Calculated properties

Calculations on MoSi2 in P4/mmm with r²SCAN yield an E_form of -0.05 eV/atom. Experiment gives MoSi2 (I4/mmm) a formation enthalpy of -137.1 kJ/mol (298 K, combustion calorimetry).
Calculations on LuNbO₄ in C2/m with r2SCAN+D3(BJ) (remark: doubtful: it includes the strain energy of another functional's geometry) yield an E_form of -3.35 eV/atom.
With r²SCAN, we obtain for CsKPdSi2 in P-6m2 an E_form of -0.06 eV/atom.
Calculations on K₃RbAu₂Sb₂ in Pm with LDA (remark: doubtful: it includes the strain energy of another functional's geometry) yield an E_form of -0.50 eV/atom.
Calculations on MgGa2 in R32 with LDA yield an E_form of -0.02 eV/atom. Experiment gives MgGa2 (phase not stated) a formation enthalpy of -27.72 kJ/mol, or -0.09575 eV/atom (derived from measured fusion and liquid mixing enthalpies, fusion and mixing calorimetry).
Calculations on ordered Pd₅Mg₀.₅Zn₀.₅ in C2/m with HSE yield an E_form of -0.37 eV/atom.
Calculations on Cu₂ZnSiSe₂Te₂ in Fmm2 with r²SCAN yield an E_form of -0.33 eV/atom.
Calculations on Mg₃Zn₃S₄Se₂ in P3m1 with GGA-PBEsol yield an E_form of -1.06 eV/atom.
With mBEEF, we obtain for Na₃Ba₃P₂Sb in P6̄2m (remark: doubtful: the cell isn't fully relaxed) an E_form of -0.96 eV/atom.
Calculations on Li₂Mg₂AsP in P4̄m2 (1 + 1 superlattice) with LDA yield an E_form of -0.79 eV/atom.
With LAK, we obtain for ordered MoAs₀.₅P₀.₅ in Imm2 an E_form of -0.37 eV/atom.
Calculations on hexagonal ZrP in P6₃/mmc with MS-B86bl yield an E_form of -1.43 eV/atom.
Calculations on Ba₂SnO₄ in Pbam with r2SCAN+rVV10 yield an E_form of -2.54 eV/atom.
Calculations on RbScO₂ in I4̄2d with MACE-MPA-0 (machine-learned potential) yield an E_form of -2.84 eV/atom.
Calculations on Ru₂Ni₂GeSi in P4mm with HSE yield an E_form of -0.42 eV/atom.
With r²SCAN, we obtain for thortveitite (Sc2Si2O7) in C2/m an E_form of -3.45 eV/atom.